{"formula": "Cd3P2", "sg": "Ia-3", "xc": "r²SCAN", "formation energy [eV per atom]": -0.14, "experimental value": "Cd3P2 (P42/nmc): formation enthalpy = -27.4 kcal/mol (298 K)"}
{"formula": "hexagonal close-packed Rb", "xc": "LDA", "density of states within about 0.2 eV of the Fermi level [states/eV per atom]": 0.904, "mean Fermi velocity [10⁵ m/s]": 6.990}
{"formula": "2H-Te2W", "xc": "rVV10", "lowest optical phonon at the zone centre (negative if imaginary) [cm⁻¹]": 20.94}
{"formula": "AlLa2NiO6", "sg": "P4/mmm", "case": "+0.5% equibiaxial strain in (001)", "xc": "SevenNet-0 (machine-learned potential)", "volume [Å³ per atom]": 11.4}
{"formula": "Fe3Se4", "sg": "C2/m", "case": "FM", "xc": "PBE", "density of states within about 0.4 eV of the Fermi level [states/eV per atom]": 0.838, "spin polarisation near the Fermi level [%]": -20.95, "largest spin moment on one atom [μB]": 1.176, "experimental value": "Fe3Se4 (monoclinic Cr3S4 type, C2/m): ordered moment = 2.89 μB (powder, for Fe, 4.2 K, neutron diffraction)"}
{"formula": "La3Si2", "sg": "P4/mbm", "case": "-2.4% equibiaxial strain in (001)", "xc": "r²SCAN", "volume [Å³ per atom]": 27.4}
{"formula": "Co2Cu3Ni3", "sg": "P4mm", "case": "+2% equibiaxial strain in (110)", "xc": "PBEsol", "lattice constant a [Å]": 2.463, "lattice constant c [Å]": 14.32, "density [g/cm³]": 9.271, "mean distance to the nearest neighbour [Å]": 2.432, "shortest distance from Ni to its first shell of neighbours [Å]": 2.419, "longest distance from Ni to its first shell of neighbours [Å]": 2.544}
{"formula": "ScInN2", "sg": "P3m1", "case": "on the lattice of ScGaN2", "xc": "PBEsol", "lowest optical phonon at the zone centre (negative if imaginary) [cm⁻¹]": 103.4, "mean electronic relative permittivity": 6.518}
{"formula": "Ag2Ni3", "sg": "R-3m", "xc": "AM05", "remark": "doubtful: it includes the strain energy of another functional's geometry", "formation energy [eV per atom]": 0.24}
{"formula": "HfSi2W", "sg": "P-6m2", "xc": "r²SCAN", "lowest optical phonon at the zone centre (negative if imaginary) [cm⁻¹]": 113.6}
{"formula": "In2Al2N3P", "sg": "Pmm2", "xc": "MS2", "density of states within about 0.2 eV of the Fermi level [states/eV per atom]": 0.074}
{"formula": "wurtzite GeSi", "sg": "P63mc", "case": "-4.5% strain along [11-20], no Poisson relaxation", "xc": "PBE", "lowest optical phonon at the zone centre (negative if imaginary) [cm⁻¹]": 67.61}
{"formula": "MnZn", "sg": "Pm-3m", "xc": "LDA", "magnetic moment [μB per atom]": 1.33}
{"formula": "AsF2KPb2", "sg": "P-6m2", "case": "at p = 2 GPa", "xc": "PBE", "calculated smallest direct gap [eV]": 1.145}
{"formula": "Li2HCl", "sg": "R-3m", "case": "+3% uniaxial strain along [1-100], other dimensions held", "xc": "PBE0@PBE", "calculated smallest direct gap [eV]": 5.641}
{"formula": "LiPbTiH6", "sg": "F-43m", "xc": "PBE", "magnetic moment [μB per atom]": 0.06}